[evGW0@r2SCAN] rhombohedral TiSeHBr (R3m): calculated Eg (direct) = 2.539 eV
[HISS] hexagonal Mo4AuGeC2 (P-6m2): calculated bandgap = 0.00 eV
[rVV10] W5TiN6 (P3m1) (remark: doubtful: it includes the strain energy of another functional's geometry): E_form = -0.32 eV per atom
[LDA] tetragonal NiAuCuIn (P4222) (remark: doubtful: it includes the strain energy of another functional's geometry): ΔE vs. F-43m order = -0.952 meV atom⁻¹
[rVV10] monoclinic BiIn5S2Te7 (Cm) (remark: without LO-TO splitting): highest-frequency Γ mode without LO–TO splitting = 230 cm⁻¹
[rigid-ion Morse (force field)] cubic calcium metasilicate perovskite (Pm-3m), -2.25% biaxial strain parallel to (001): energy difference ΔE with respect to the unstrained lattice = 7.843 meV atom⁻¹, average in-plane stress (tensile positive) = -5.986 GPa
[PBEsol] orthorhombic WTeO6 (Cmmm), +1.6% biaxial strain parallel to (100) (remark: doubtful): hole conductivity effective mass (directional harmonic mean) = 1.696 m_0
[LDA] zinc-blende gallium(III) nitride: orientationally averaged electronic relative permittivity εr,∞ = 5.944, direction-averaged n(0) = 2.438, refractive index difference ne − no = 0.000 [experiment: electronic permittivity 5.35 (zinc blende, single crystal, 300 K), refractive index 2.34 (zincblende, low-frequency value)]
[GFN1-xTB (tight binding)] hexagonal ZrCo6Si6 (P6/mmm), +1.12% shear, axes [1-100] and [0001]: energy difference ΔE with respect to the unstrained lattice = 0.389 meV atom⁻¹, τ = 0.860 GPa
[PET-MAD-S 1.6 (machine-learned potential)] hexagonal Ti3ZnN2 (P63/mmc): GH = 96.62 GPa, aggregate Young's modulus Y (VRH) = 241.5 GPa, C11 = 325.5 GPa, C12 = 96.93 GPa, C13 = 104.9 GPa, C33 = 209.7 GPa
[PBEsol] orthorhombic La2Cu2Zn (Immm): E_form = -0.20 eV per atom
[PBEsol] monoclinic Mg2Ge2P3As (C2): bulk modulus K = 65 GPa
[LDA] Zn5S3Se2 (Cm): hole conductivity effective mass (directional harmonic mean) = 0.288 m_0
[r²SCAN] InZr3C2 MAX phase: N(E) within ~0.4 eV of EF = 0.258 states/eV per atom
[PBEsol] monoclinic Pb6S2SeTe3 (C2/m), -0.75% biaxial strain parallel to (001): strong-absorption edge at α = 10 × 10⁴ cm⁻¹ = 1.220 eV, reflectivity at 589 nm = 67.39 %, refractive index at a wavelength of 589 nm = 6.176, Im(ñ) at 589 nm = 4.926, refractive index at a wavelength of 193 nm = 1.286, Im(ñ) at 193 nm = 1.369
[revM06] hexagonal strontium nickelate, 3 GPa: strong-absorption edge at α = 10 × 10⁴ cm⁻¹ = 5.461 eV, reflectivity at 589 nm = 14.31 %, refractive index at a wavelength of 589 nm = 2.217, Im(ñ) at 589 nm = 0.000, refractive index at a wavelength of 193 nm = 2.378, Im(ñ) at 193 nm = 1.572
[r²SCAN] orthorhombic Ta3WAl12 (Immm), +1% biaxial strain parallel to (001): longest Al–X distance (X = first-shell neighbor) = 2.881 angstrom, relative change in the (001) interplanar spacing = -0.305 %
[DD-r2SCANH] trigonal GaSF (P3m1), 0.5 GPa: calculated Eg (direct) = 5.702 eV
[HSE06] monoclinic zinc antimonate (C2/m): CBM effective mass = 0.26 m_0
[PBEsol] tetragonal K3NaCl8F4 (I4/mmm): atomic volume = 23.0 A^3/atom
[r²SCAN] monoclinic Ni5Si2 (C2/c): E_form = -0.44 eV per atom [experiment: Ni5Si2 (P321): formation enthalpy -302 kJ/mol (298 K)]
[PET-OMAD-S (machine-learned potential)] CsCuBr2I (I4/mmm) (remark: without LO-TO splitting): highest-frequency Γ mode without LO–TO splitting = 264 cm⁻¹
[HSE06] γ-MoC (P-6m2): atomic volume = 10.1 A^3/atom
[HSE06] orthorhombic copper(II) molybdate (Cmcm), under uniaxial strain of +2.4% in the [100] direction: calculated bandgap = 3.45 eV
[r²SCAN] hexagonal HfAuZn4 (P6/mmm), under uniaxial strain of -1.6% in the [0001] direction: N(E) within ~0.2 eV of EF = 0.329 states/eV per atom, energy difference ΔE with respect to the unstrained lattice = 2.603 meV atom⁻¹, uniaxial stress σ (positive in tension) = -3.002 GPa
[r²SCAN] Sr2ScAuS6 (Fm-3m): E_form = -1.16 eV per atom
[GAM] NbMoSe4 (Pmma): N(E) within ~0.4 eV of EF = 0.566 states/eV per atom
[r2SCAN+SOC] Y3TiSn2N2 (P3m1): atomic volume = 19.0 A^3/atom
[PBEsol] orthorhombic barium disilicide, 8 GPa: atomic volume = 23.6 A^3/atom [experiment: BaSi2 (Pnma) at ambient pressure: volume 29.03 Å³/atom (diffraction)]
[LDA] tetragonal IrPtAg2Al4 (P4mm), under uniaxial strain of +1.5% in the [100] direction: N(E) within ~0.2 eV of EF = 0.317 states/eV per atom
[rev-vdW-DF2] tetragonal TiIr4Ge3 (I4/mmm): N(E) within ~0.2 eV of EF = 0.895 states/eV per atom
[SevenNet-l3i5+D3(BJ) (machine-learned potential)] COS (R3m): atomic volume = 21.0 A^3/atom